Simulation summary

Ti2In3Al3 (space group Pmmm) by MACE-MPA-0 (machine-learned potential) → V/N 18 Å³ per atom
Ta4NbTe4 (space group I4/m, no. 87) by GGA-PBEsol → V/N 21 Å³ per atom
Sn6Se11S (space group Cm, no. 8) by r2SCAN+D3(BJ) → V/N 26 Å³ per atom
Zr6Ni2LiCu3Al6 (space group P-6) by GGA-PBEsol → V/N 16 Å³ per atom
Ti4IrCu (space group P4/mmm, no. 123) by r2SCAN meta-GGA → V/N 15 Å³ per atom
LaAu (space group Pnma, no. 62) by GGA-PBEsol → V/N 26 Å³ per atom
BaMgSi (space group Pnma) by MACE-MPA-0 (machine-learned potential) → V/N 28 Å³ per atom; vs expt.: BaMgSi (P4/nmm): volume = 27.88 Å³/atom (diffraction)
Sc4AsSe4 (space group I4/m, no. 87) by MACE-MPA-0 (machine-learned potential) → V/N 22 Å³ per atom
Pd7InSb2As2 (space group C2/m, no. 12) by PET-OMAD-S (machine-learned potential) → V/N 19 Å³ per atom
Ba2SrAg (space group R3m, no. 160) by GGA-PBEsol → V/N 49 Å³ per atom
elemental manganese (space group P63/mmc, no. 194) by MACE-MPA-0 (machine-learned potential) → V/N 11 Å³ per atom; vs expt.: Mn (I-43m): volume = 12.21 Å³/atom (298 K, diffraction)
Mg5STe3Se (space group Cm, no. 8) by PET-MAD-S 1.6 (machine-learned potential) → V/N 30 Å³ per atom
Ta2PtPd4 (space group C2/m, no. 12) by GGA-PBEsol → V/N 15 Å³ per atom
Ba3SrMg4Ag4 (space group Amm2, no. 38) by r2SCAN meta-GGA → V/N 31 Å³ per atom
Ga5P3As2 (space group Imm2) by r2SCAN meta-GGA → V/N 21 Å³ per atom
CsGeSbBr6 (space group P312) by PET-MAD-S 1.6 (machine-learned potential) → V/N 41 Å³ per atom
Cd2SnPbP4 (space group I-4, no. 82) by PBEsol+D3 → V/N 25 Å³ per atom
Cu7Ag (space group P-6m2, no. 187) by r2SCAN meta-GGA → V/N 12 Å³ per atom
Fe3Pt4In (space group Pmmm, no. 47) by r2SCAN meta-GGA → V/N 15 Å³ per atom
Co2Si3 (space group P-3m1, no. 164) by r2SCAN meta-GGA → V/N 12 Å³ per atom
Co4NiCu2 (space group C2/m, no. 12) by EAM (force field) → V/N 11 Å³ per atom
hexagonal LaBr3 (space group P63/m) by PET-OMat-S (machine-learned potential) → V/N 32 Å³ per atom; vs expt.: volume = 30.98 Å³/atom (diffraction)
La2Cu3CdSn4 (space group P-4m2) by r2SCAN meta-GGA → V/N 23 Å³ per atom
Y4N2STe2 (space group C2/m) by GGA-PBEsol → V/N 23 Å³ per atom
TiAg5 (space group P4/mmm, no. 123) by SevenNet-0 (machine-learned potential) → V/N 18 Å³ per atom
Pt4Bi3SbSe4 (space group Cm, no. 8) by PET-MAD-S 1.6 (machine-learned potential) → V/N 24 Å³ per atom
Li2IrI2Br4 (space group C2/m, no. 12) by r2SCAN+D3(BJ) → V/N 27 Å³ per atom
VMoNi12Ga2 (space group I4/mmm) by PET-OMat-S (machine-learned potential) → V/N 11 Å³ per atom
BaPd2Sb2 (space group P4/nmm, no. 129) by PET-OMat-S (machine-learned potential) → V/N 25 Å³ per atom
AlGeO3 (space group P-31m, no. 162) by r2SCAN+D3(BJ)-ATM → V/N 12 Å³ per atom
Rh3In (space group Pmmn, no. 59) by GGA-PBEsol → V/N 15 Å³ per atom
Sr4Ca2Pt3Li3 (space group P1, no. 1) by PET-OMat-S (machine-learned potential) → V/N 31 Å³ per atom